[r²SCAN+U] triclinic Mn1 O11 P4 (space group P-1, #2): energy of formation = -2.3 eV per atom
[DFT (r2SCAN)] hexagonal YGaO3 (space group P6_3cm, #185): energy of formation = -3.0 eV per atom
[DFT (r2SCAN)] tetragonal Ge3 Ti4 V1 (space group I4/mcm, #140): energy of formation = -0.7 eV per atom
[DFT (r2SCAN)] rhombohedral Ba5 S8 Y3 (space group R-3m, #166): energy of formation = -2.3 eV per atom
[DFT (r2SCAN)] orthorhombic W2O5 (tungsten pentoxide) (space group Cmmm, #65): energy of formation = -2.2 eV per atom [experiment: W2O5 (phase not stated): formation enthalpy = -1402.6 kJ/mol (298 K)]
[DFT (r2SCAN)] hexagonal Ir1 Mn3 (space group P6_3/mmc, #194): energy of formation = -0.3 eV per atom
[DFT (r2SCAN)] monoclinic Al6 B4 Cu2 O17 (space group Cm, #8): energy of formation = -2.7 eV per atom
[DFT (r2SCAN)] γ-lithium iron(III) oxide: energy of formation = -1.9 eV per atom [experiment: LiFeO2 (alloy, Fm-3m): formation enthalpy = -750.7 kJ/mol (solution calorimetry)]